Formula	Symmetry	Case	Theory	Remark	Result	observed
Bi2Mg2Ca	#164	+1% biaxial strain in the (0001) plane	r2SCAN	-	mh* (harmonic average over directions) 0.148 m_0; mean in-plane normal stress in the tension-positive convention 0.875 GPa; strain energy Es 1.645 meV/atom	unstrained Bi2Mg2Ca (P-3m1): hole mass = 0.46 m_e (single crystal, density-of-states mass from room-temperature Seebeck and Hall data)
WSnO5	#26	-	revTPSS	doubtful	mh* (harmonic average over directions) 5.108 m_0	-
LiNbO3-type magnesium metatitanate	-	-	PBEsol	-	mh* (harmonic average over directions) 1.820 m_0; Hill shear modulus 83.90 GPa; Young's modulus E in the Hill approximation 216.3 GPa; C11 318.4 GPa; C12 128.4 GPa	-
thallium(I) bromide (TlBr)	#221	on the lattice of TlCl	r2SCAN	-	mh* (harmonic average over directions) 0.307 m_0	unstrained TlBr (cubic, Pm-3m): hole mass = 0.7 m_e (polaron)
ordered Ge0.625Si0.375	#160	+2.25% uniaxial strain along [0001], other dimensions held	PBEsol	-	mh* (harmonic average over directions) 0.098 m_0	-
MnHgTe2	#8	-	PBEsol	-	mh* (harmonic average over directions) 0.422 m_0; maximum spin magnetic moment on a single atom 3.981 μB	-
YMg2PO6	#9	on the lattice of Mg2YVO6	r2SCAN+rVV10	doubtful	mh* (harmonic average over directions) 3.490 m_0	-
ordered InSb0.25As0.5P0.25	#111	-	mBJ	-	mh* (harmonic average over directions) 0.108 m_0	-
ordered SrHf0.5Ti0.5O3	#99	-	r2SCAN	doubtful	mh* (harmonic average over directions) 1.403 m_0	-
Bi4AsO4I	C2/m	-	r2SCAN	-	mh* (harmonic average over directions) 0.217 m_0	-
AlScYN3	#156	-	AM05	doubtful: the gap is so narrow that the bands may be inverted	mh* (harmonic average over directions) 0.417 m_0	-
ordered PbS0.25Se0.5Te0.25	#6	-	LDA	-	mh* (harmonic average over directions) 0.229 m_0	-
ordered Sc0.25Ga0.5Al0.25N	#156	+3.6% biaxial strain in the (0001) plane, other dimensions held	r2SCAN	-	mh* (harmonic average over directions) 0.659 m_0	-
tungsten(VI) oxide (WO3)	#63	-	revPBE	doubtful	mh* (harmonic average over directions) 1.633 m_0	-
rutile NiF2	P42/mnm	+0.8% biaxial strain in the (001) plane	PBE	-	mh* (harmonic average over directions) 5.802 m_0; maximum spin magnetic moment on a single atom 1.641 μB	unstrained NiF2 (rutile, P42/mnm): ordered moment = 1.99 μB (powder, for Ni, neutron diffraction)
MoTe2	-	sheet, +0.5% biaxial strain in its plane	LDA	-	mh* (harmonic average over directions) 0.662 m_0; strain energy Es 0.643 meV/atom; mean normal membrane stress (tension positive) 0.575 N/m	-
8H-silicon carbide	#186	-3% uniaxial strain along [0001]	GFN1-xTB (tight binding)	-	mh* (harmonic average over directions) 0.750 m_0; strain energy Es 13.79 meV/atom; tension-positive uniaxial stress -13.12 GPa	unstrained SiC (phase not stated): hole mass = 1 m_e (mean value)
Cs2SrV4O12	P4/mmm	-	TPSS	-	mh* (harmonic average over directions) 2.815 m_0	-
ZnSiN2	P3m1	-	GLLB-SC	-	mh* (harmonic average over directions) 0.505 m_0	-
Al3PAs2	#44	-	PBE	-	mh* (harmonic average over directions) 0.267 m_0; Hill shear modulus 41.93 GPa; Young's modulus E in the Hill approximation 105.4 GPa; Poisson's ratio from the Hill-averaged bulk and shear moduli 0.257; calculated Vickers hardness (empirical relation) 6.332 GPa	-
molybdenum sulfide selenide (MoSeS)	#12	+1% biaxial strain in the (100) plane	r2SCAN+rVV10	-	mh* (harmonic average over directions) 0.776 m_0	-
Hf3Sr2BaO9	#164	on the lattice of BaSr2Ti3O9	mBJ	-	mh* (harmonic average over directions) 1.313 m_0	-
ordered PbZr0.5Ti0.5O3	#99	-	r2SCAN	-	mh* (harmonic average over directions) 0.539 m_0	-
SnSiO4	P21/c	-	revPBE	-	mh* (harmonic average over directions) 1.472 m_0	-
Ge2NI	#31	-	LDA	-	mh* (harmonic average over directions) 0.263 m_0; Hill shear modulus 13.71 GPa; Young's modulus E in the Hill approximation 35.98 GPa; Poisson's ratio from the Hill-averaged bulk and shear moduli 0.312	-
BaPbZr2O6	I-42m	-	r2SCAN	-	mh* (harmonic average over directions) 1.219 m_0	-
AlBiO3	#160	+0.75% uniaxial strain along [11-20]	PW91	-	mh* (harmonic average over directions) 1.401 m_0; strain energy Es 0.253 meV/atom; tension-positive uniaxial stress 1.167 GPa	-
ordered Li2Zr0.5Ti0.5SiO5	#99	-1.2% biaxial strain in the (001) plane	RPBE	-	mh* (harmonic average over directions) 1.652 m_0	-
PaYBa2O6	#225	at 5 GPa	r2SCAN	doubtful	mh* (harmonic average over directions) 0.979 m_0	-
Sc2InN3	P-3m1	+2% uniaxial strain along [0001]	PBEsol	-	mh* (harmonic average over directions) 0.411 m_0; strain energy Es 5.044 meV/atom; tension-positive uniaxial stress 6.913 GPa	-
LiBiO2	R-3m	-	PBE	-	mh* (harmonic average over directions) 1.160 m_0	-
TiSi2O6	#21	-1.5% biaxial strain in the (001) plane	PBEsol	-	mh* (harmonic average over directions) 1.987 m_0; strain energy Es 2.666 meV/atom; mean in-plane normal stress in the tension-positive convention -1.615 GPa	-